DFT results

- Cs4CdAsP (space group R3m, #160): MACE-MPA-0 (machine-learned potential) V/N 47.6 Å³/atom
- rock-salt MgS (space group Fm-3m): SevenNet-l3i5 (machine-learned potential) V/N 17.9 Å³/atom [measured: volume = 17.61 Å³/atom (diffraction)]